Crystal; Symmetry; Case; Functional; ΔE_f [eV/atom]; experiment
monoclinic HfO2; #14; no spin; PBE; -3.46; HfO2 (P21/c): formation enthalpy -1145 kJ/mol, or -3.955 eV/atom (298 K, Barin thermochemical tables)
RbV2F6; Imma; -; r2SCAN+U; -3.16; -
Na7NbSiSe8; P21; -; r2SCAN; -1.15; -
triclinic NH4Se2Br3; #2; -; r2SCAN+D4; -0.37; -
KBePO4; Pna21; -; r2SCAN; -2.70; -
monoclinic Cd3K7Rb3O8; #8; -; PBEsol; -1.09; -
NaBi(BO3)2; Pa-3; -; r2SCAN; -1.84; -
monoclinic MgVO4H2; #14; -; r2SCAN+D3; -2.16; -
tetragonal HfOClF; #131; -; r2SCAN; -3.14; -
CsNaCo4As4; P4/mmm; -; r2SCAN; -0.34; -
orthorhombic SnAg2RaTe4; #40; -; r2SCAN+rVV10; -0.63; -
monoclinic Ag4Y4O9; #8; -; r2SCAN; -2.30; -
CsYMgTe2Se; Cmcm; -; r2SCAN; -1.61; -
orthorhombic WV3B4; #25; -; PBE; -0.76; -
MnPtO3; R-3; -; r2SCAN+rVV10; -1.21; -
rhombohedral PbMgTe2O6; #148; -; r2SCAN; -1.32; -